According to DFT (r2SCAN), orthorhombic Ag3Ga2 in #62 has a reflectance at a wavelength of 450 nm of 79 %, a reflectance at a wavelength of 550 nm of 78 %, a reflectance at a wavelength of 633 nm of 82 % and a reflectance at a wavelength of 650 nm of 82 %. At the hybrid DFT (HSE06) level, monoclinic Tl2MgPu3O12 in #12 shows a theoretical energy band gap of 2.56 eV. According to DFT (r2SCAN), Ca2Mg12Au7 in P-6 has a maximum ρλ over the transport axes of 19.8 ×10⁻¹⁶ Ω m². At the DFT (r2SCAN) level, orthorhombic Zr3RhPt2ZnIn2 in #38 shows a bare intraband plasma frequency ħω_p of 3.00 eV, a lowest principal unscreened plasma frequency of 1.69 eV, a lowest bulk plasmon energy of 13.41 eV, an absorptance averaged over the solar spectrum in the opaque limit of 47 %, a visible light transmission (VLT) through a 10 nm film of 18 % and a spectral width of the hyperbolic regime of 0.00 eV. At the DFT (r2SCAN) level, tetragonal ScNi5P in #123 shows an electric field gradient V_zz at Sc of 0.08 ×10²¹ V/m², an electric field gradient asymmetry η at the scandium nucleus of 0.00, a Sc quadrupolar coupling constant C_Q (absolute value) of 0.441 MHz, a highest pure quadrupole resonance frequency of scandium of 0.094 MHz, an electric field gradient V_zz at P of 2.33 ×10²¹ V/m² and an electric field gradient asymmetry η at the phosphorus nucleus of 0.00. At the DFT (r2SCAN) level, orthorhombic Li2NpO3 in #65 shows a total magnetic moment per atom of 0.00 μB per atom. According to DFT (r2SCAN), BaRhGe in P21/c has a maximum ρλ over the transport axes of 108 ×10⁻¹⁶ Ω m². At the DFT (r2SCAN) level, tetragonal NiPt5Ag2 in #139 shows a real part of the dielectric function at 633 nm of -16 and an ε″(633 nm) of 24. According to hybrid DFT (HSE06), rhombohedral SrMg3(CO3)4 in #155 has a theoretical energy band gap of 6.95 eV. At the DFT (r2SCAN) level, rhombohedral Gd2Fe17 in #166 shows a volume per atom of 13.8 Å3/atom. In experiments on it, the volume is 13.77 Å³/atom (diffraction). According to r2SCAN+rVV10, monoclinic C5H9N2O4P in #4 has an energy above the convex hull of 138 meV/atom, a cohesive energy per atom of 4.70 eV per atom and a ρ_calc of 1.64 g/cc. At the r2SCAN shifted to the HSE06 gap with spin–orbit coupling level, monoclinic Rb3Y2ScTe6 in #12 shows a theoretical energy difference ΔE (absorption onset minus band gap) of 0.80 eV, an absorption threshold for vertical transitions at α = 10 μm⁻¹ of 2.71 eV, a direct absorption coefficient at 589 nm of 0.00 per μm and a photovoltaic efficiency limit of a 0.5 μm film from direct optical transitions of 9.2 %.